[r2SCAN+rVV10] CoC4N2H4Cl2 (No. 65): lattice constant a = 7.006 Å, lattice constant b = 12.03 Å, lattice constant c = 3.472 Å, density = 2.382 g/cm³, mean distance to the nearest neighbour = 1.407 Å, mean spacing of the layers = 6.015 Å; vs experiment: a = 7.104, b = 12.001, c = 3.538 Å (180 K, diffraction, on the paper's own axes)
[BLYP] Ge3N4, (0001) thin film, approximately 8 Å thick, with Sb on the outermost N sites: electron affinity = 4.2 eV
[DFT-r2SCAN] Y3PAs2 (No. 12): lattice constant a = 7.073 Å, lattice constant b = 4.085 Å, lattice constant c = 10.01 Å, density = 5.140 g/cm³, mean distance to the nearest neighbour = 2.880 Å, mean distance from As to its 6 nearest neighbours = 2.903 Å
[HISS] ZrTa8Nb2, (001) thin film, thickness: approx. 7 Å, indexing: ordered cell, substitution: Hf for outermost Ta: density of states within about 0.2 eV of the Fermi level = 0.853 states/eV per atom